Simulation summary

Task: estimate the RPBE result for the ordered Ge0.25Si0.75 (010) surface (P2_1/m) (5.8 Å film, hydrogen-capped).
Answer: calculated lowest direct bandgap 2.471 eV

In experiments on TiS3 (P21/m), the band gap is 1.0 eV.
Q: What does hybrid DFT (HSE06) give for TiS3 (P2_1/m)?
A: The calculated lowest direct bandgap is 1.145 eV.

Task: estimate the DFT-LDA result for 3R-MoS2.
Answer: calculated lowest direct bandgap 1.836 eV

Q: What does HSEsol give for the (11-20) surface of SnSi3 (R3m) (12.2 Å film, hydrogen-capped)?
A: The calculated lowest direct bandgap is 1.408 eV.

Experiment gives CdTe (P63mc) a band gap of 1.47 eV (film, UV-Vis absorption).
Task: estimate the DFT (PBE) result for the hexagonal CdTe (10-10) surface (7.9 Å film).
Answer: calculated lowest direct bandgap 1.513 eV

In experiments on bulk W0.5Mo0.5S2 (alloy, 2H, P63/mmc), the smallest direct gap is 1.94 eV (80 K, reflectance spectroscopy).
Q: What does PBE+D3(BJ) give for a nanosheet of ordered W0.5Mo0.5S2 (Pmma) (3 layers)?
A: The calculated lowest direct bandgap is 1.567 eV.

Task: estimate the hybrid DFT (HSE06) result for the In2AlSbAs2 (11-20) surface (P3m1) (8.7 Å film).
Answer: calculated lowest direct bandgap 1.589 eV

Task: estimate the HSE06@PBE result for the LaSbO4 (010) surface (Pbcn) (19.4 Å film).
Answer: calculated lowest direct bandgap 4.423 eV

Task: estimate the DFT-LDA result for GeSb2SeTe3 (R3m).
Answer: calculated lowest direct bandgap 0.308 eV

As measured, WS2 (P63/mmc) has a smallest direct gap of 1.98 eV (300 K, A exciton transition energy, exciton binding not added).
Task: estimate the HSE06@PBE result for 2H-WS2.
Answer: calculated lowest direct bandgap 2.322 eV

Task: estimate the DFT (PBE) result for a (11-20)-cut slab of AlBN2 (about 8 Å thick ({110} on the underlying cubic axes), with Sc for the outermost Al).
Answer: calculated lowest direct bandgap 1.804 eV

Experimentally, bulk ZnS (zinc blende, F-43m) has a band gap of 3.68 eV (direct, bulk).
Q: What does PBE0@PBE give for the zinc-blende ZnS (110) surface (3.8 Å film)?
A: The calculated lowest direct bandgap is 4.756 eV.

In experiments on InAs0.50Sb0.50 (alloy, zinc blende, F-43m), the band gap is 0.11 eV (film, 5 K, magneto-infrared transmission).
Q: What does hybrid DFT (HSE06) give for the (11-20) surface of CuPt-ordered In2SbAs (R3m) (8.9 Å film)?
A: The calculated lowest direct bandgap is 1.345 eV.

As measured, bulk CuInS2 (I-42d) has a band gap of 1.53 eV (bulk).
Task: estimate the DFT (PBE) result for the (11-20) surface of CuInS2 (P3m1) (3.9 Å film).
Answer: calculated lowest direct bandgap 1.067 eV

Measurements on bulk MgTiO3 (geikielite, R-3) find a band gap of 3.7 eV.
Task: estimate the HSE03 result for the ilmenite MgTiO3 (0001) surface (18.5 Å film).
Answer: calculated lowest direct bandgap 5.012 eV

Task: estimate the PBEsol+D3(BJ) result for a sheet of LiBiCl4 (C2/m) (3 layers).
Answer: calculated lowest direct bandgap 2.970 eV

When Ag2S (α, P21/c) is measured, the band gap is 0.9 eV (bulk, approximate value).
Q: What does DFT (r2SCAN) give for Ag2S (Cmcm)?
A: The calculated lowest direct bandgap is 1.450 eV.

Task: estimate the hybrid DFT (HSE06) result for Al5InAs6 (Cm).
Answer: calculated lowest direct bandgap 2.345 eV

When InTe (P63/mmc) is measured, the band gap is 1.8 eV (film, 2 layers, scanning tunnelling spectroscopy).
Q: What does hybrid DFT (HSE06) give for a sheet of InTe (P63/mmc) (2 layers)?
A: The calculated lowest direct bandgap is 1.668 eV.

In the lab, CoAs2 (P21/c) shows a band gap of 0.35 eV (thermal gap, approximate).
Q: What does DFT (PBE) give for clinosafflorite (CoAs2)?
A: The calculated lowest direct bandgap is 0.260 eV.

Q: What does WC give for the (110) surface of CsKSe (F-43m) (5.7 Å film)?
A: The calculated lowest direct bandgap is 1.758 eV.

Task: estimate the HSE06@PBE result for the β-Ge3N4 (0001) surface (P6_3/m) (4.7 Å film).
Answer: calculated lowest direct bandgap 1.276 eV

Task: estimate the hybrid DFT (HSE06) result for the InGaAlSb3 (100) surface (Imm2) (11.1 Å film).
Answer: calculated lowest direct bandgap 1.217 eV

Task: estimate the HSE06@PBE result for B2NP (R3m).
Answer: calculated lowest direct bandgap 2.387 eV

Q: What does DFT-LDA give for Ga2AlAs3 (Imm2)?
A: The calculated lowest direct bandgap is 0.512 eV.

Task: estimate the DFT (PBE) result for the TiSiC2 (10-10) surface (P6_3mc) (8.4 Å film).
Answer: calculated lowest direct bandgap 0.666 eV

In the lab, bulk ZrO2 (monoclinic, P21/c) shows a smallest direct gap of 5.3 eV (electron energy loss spectroscopy).
Task: estimate the HSE06@PBE result for the ferroelectric orthorhombic ZrO2 (100) surface (8.0 Å film).
Answer: calculated lowest direct bandgap 5.595 eV

Task: estimate the PBE0@PBE result for the (11-20) surface of Zn2STe (R3m) (8.1 Å film).
Answer: calculated lowest direct bandgap 3.520 eV

Task: estimate the hybrid DFT (HSE06) result for YbH2 (Pnma) (remark: 4f levels left out).
Answer: calculated lowest direct bandgap 5.022 eV

Task: estimate the DFT (r2SCAN) result for the GeSc2Se2Te2 (100) surface (Imm2) (8.6 Å film).
Answer: calculated lowest direct bandgap 0.692 eV

As measured, bulk SnSe2 (CdI2 type, P-3m1) has a smallest direct gap of 1.97 eV (single crystal, 77 K, allowed direct transitions, optical absorption edge).
Task: estimate the DFT-LDA result for a nanosheet of 1T-SnSe2 (P-3m1) (1 layer).
Answer: calculated lowest direct bandgap 0.995 eV

Task: estimate the HSE06@PBE result for a nanosheet of PbSnO2 (P4mm) (3 layers).
Answer: calculated lowest direct bandgap 0.986 eV